Q: What does r2SCAN give for GaCo4Ge3 (R3)?
A: The largest atomic moment is 0.89 μB, the magnetisation is 0.36 T, the size of the spin polarisation at Fermi level is 100 % and the lead of parallel spins over the best other order is 16 meV per magnetic atom.

Task: estimate the PBEsol result for AlPdZr (Amm2) (remark: the magnetic order is undecided).
Answer: largest atomic moment 0.20 μB, magnetisation 0.05 T, size of the spin polarisation at Fermi level 14 % and lead of parallel spins over the best other order 1 meV per magnetic atom

Q: What does r2SCAN give for Ga3CoY4 (Pmm2)?
A: The largest atomic moment is 1.60 μB, the magnetisation is 0.06 T, the size of the spin polarisation at Fermi level is 10 % and the lead of parallel spins over the best other order is 5 meV per magnetic atom.

Q: What does r2SCAN give for SnNi23Co8 (P4/mmm) (remark: the magnetic order is undecided)?
A: The largest atomic moment is 2.08 μB, the magnetisation is 1.04 T, the size of the spin polarisation at Fermi level is 76 % and the lead of parallel spins over the best other order is 56 meV per magnetic atom.

Task: estimate the r2SCAN result for Al24FeY7O48 (C2) (remark: the magnetic order is undecided).
Answer: largest atomic moment 3.96 μB, magnetisation 0.07 T and lead of parallel spins over the best other order 0.0 meV per magnetic atom

Task: estimate the r2SCAN result for Sr8Fe3N8 (C2/m) (remark: the magnetic order is undecided).
Answer: largest atomic moment 2.54 μB, magnetisation 0.07 T, size of the spin polarisation at Fermi level 100 % and lead of parallel spins over the best other order -4 meV per magnetic atom

Task: estimate the r2SCAN result for Ag24RhSb7O32 (P1) (remark: the magnetic order is undecided).
Answer: largest atomic moment 0.66 μB, magnetisation 0.03 T and lead of parallel spins over the best other order 0.0 meV per magnetic atom

Task: estimate the r2SCAN result for NbSn11Sr4O16 (P1).
Answer: largest atomic moment 0.24 μB, magnetisation 0.00 T and lead of parallel spins over the best other order -13.4 meV per magnetic atom

Q: What does r2SCAN give for Ru3Mg2O8 (C2/m)?
A: The largest atomic moment is 1.21 μB, the magnetisation is 0.00 T and the lead of parallel spins over the best other order is -16 meV per magnetic atom.

Task: estimate the r2SCAN result for Ni3Pr (R-3m) (remark: 4f moments left out; the magnetic order is undecided).
Answer: largest atomic moment 0.36 μB, magnetisation 0.10 T, size of the spin polarisation at Fermi level 39 % and lead of parallel spins over the best other order 1 meV per magnetic atom
Experimentally, it has a saturation moment per atom of 0.393 μB.

Q: What does r²SCAN+U give for Mo2Ca3O7 (Cmc2_1)?
A: The largest atomic moment is 1.03 μB and the magnetisation is 0.00 T.

Task: estimate the r²SCAN+U result for CrErF6 (P312) (remark: 4f moments left out; the magnetic order is undecided).
Answer: largest atomic moment 2.41 μB, magnetisation 0.32 T and lead of parallel spins over the best other order 0.0 meV per magnetic atom

Task: estimate the r2SCAN result for Co2Sc3Si3 (Cmcm) (remark: the magnetic order is undecided).
Answer: largest atomic moment 0.85 μB, magnetisation 0.00 T, size of the spin polarisation at Fermi level 0.00 % and lead of parallel spins over the best other order -4 meV per magnetic atom

Task: estimate the r2SCAN result for Al2Rh3Nb (P-3m1) (remark: the magnetic order is undecided).
Answer: largest atomic moment 0.10 μB, magnetisation 0.05 T, size of the spin polarisation at Fermi level 23 % and lead of parallel spins over the best other order 0.0 meV per magnetic atom

Task: estimate the r2SCAN result for ReGaCa2O6 (P2_1/c).
Answer: largest atomic moment 0.91 μB, magnetisation 0.21 T, size of the spin polarisation at Fermi level 100 % and lead of parallel spins over the best other order 11 meV per magnetic atom

Q: What does r2SCAN give for Sn15Pt16WMg32 (Fmm2)?
A: The largest atomic moment is 1.47 μB and the magnetisation is 0.04 T.

Task: estimate the r²SCAN+U result for Cu2VO3(AsO4) (Cm).
Answer: largest atomic moment 0.73 μB, magnetisation 0.00 T and lead of parallel spins over the best other order -6 meV per magnetic atom

Q: What does r2SCAN give for Ba2SrPd (Pnma) (remark: the magnetic order is undecided)?
A: The largest atomic moment is 0.02 μB, the magnetisation is 0.01 T and the size of the spin polarisation at Fermi level is 5 %.

Q: What does r2SCAN give for CoNiB (Fmmm)?
A: The largest atomic moment is 1.48 μB, the magnetisation is 0.00 T, the size of the spin polarisation at Fermi level is 0.00 % and the lead of parallel spins over the best other order is -44 meV per magnetic atom.

Q: What does r2SCAN give for Zn2MnBa2As2O2 (I4/mmm) (remark: the magnetic order is undecided)?
A: The largest atomic moment is 3.99 μB, the magnetisation is 0.00 T, the size of the spin polarisation at Fermi level is 0.00 % and the lead of parallel spins over the best other order is -3 meV per magnetic atom.

Task: estimate the r2SCAN result for FeHf48Mg15N16 (Fmm2).
Answer: largest atomic moment 2.67 μB, magnetisation 0.00 T, size of the spin polarisation at Fermi level 0.00 % and lead of parallel spins over the best other order -4 meV per magnetic atom

Task: estimate the r2SCAN result for GdIrIn (P-62m) (remark: the magnetic order is undecided).
Answer: largest atomic moment 7.08 μB, magnetisation 0.00 T, size of the spin polarisation at Fermi level 0.00 % and lead of parallel spins over the best other order -4 meV per magnetic atom

Q: What does r2SCAN give for RuDySr2O6 (P2_1/c) (remark: 4f moments left out)?
A: The largest atomic moment is 1.60 μB, the magnetisation is 0.00 T and the lead of parallel spins over the best other order is -37 meV per magnetic atom.
In experiments on it, the ordered moment is 4.92 μB (monoclinic B-site ordered double perovskite, for Dy, 3.5 K, neutron powder diffraction).

Q: What does r²SCAN+U give for FeBi2NaO6 (R3)?
A: The largest atomic moment is 3.97 μB, the magnetisation is 0.00 T and the lead of parallel spins over the best other order is -3 meV per magnetic atom.

Task: estimate the HSE06 result for Ba(O2)2 (P-1).
Answer: largest atomic moment 0.34 μB, magnetisation 0.00 T and lead of parallel spins over the best other order -2 meV per magnetic atom

Q: What does r2SCAN give for Bi15Sc16RuO48 (R3) (remark: the magnetic order is undecided)?
A: The largest atomic moment is 3.24 μB, the magnetisation is 0.05 T and the lead of parallel spins over the best other order is 0.0 meV per magnetic atom.

Task: estimate the PBEsol result for Ru4Cu3LaO12 (Im-3) (remark: the magnetic order is undecided).
Answer: largest atomic moment 0.21 μB, magnetisation 0.09 T, size of the spin polarisation at Fermi level 7 % and lead of parallel spins over the best other order 1 meV per magnetic atom

Q: What does r2SCAN give for BaNd2Cr2O7 (I4/mmm) (remark: 4f moments left out)?
A: The largest atomic moment is 2.31 μB, the magnetisation is 0.00 T and the lead of parallel spins over the best other order is -102 meV per magnetic atom.

Q: What does r²SCAN0 give for CrCa17Ba9O27 (Cm) (remark: the magnetic order is undecided)?
A: The largest atomic moment is 3.28 μB and the magnetisation is 0.05 T.

Q: What does r2SCAN give for Ti7ReC16O48 (P-1) (remark: the magnetic order is undecided)?
A: The largest atomic moment is 1.39 μB, the magnetisation is 0.04 T and the lead of parallel spins over the best other order is 0.0 meV per magnetic atom.

Task: estimate the r2SCAN result for V4NaO8 (I4/m).
Answer: largest atomic moment 0.97 μB, magnetisation 0.42 T, size of the spin polarisation at Fermi level 100 % and lead of parallel spins over the best other order 15 meV per magnetic atom

Q: What does r2SCAN give for ReHg7Cu16Si8Te24S8 (Cm) (remark: the magnetic order is undecided)?
A: The largest atomic moment is 1.35 μB, the magnetisation is 0.00 T, the size of the spin polarisation at Fermi level is 0.00 % and the lead of parallel spins over the best other order is -4 meV per magnetic atom.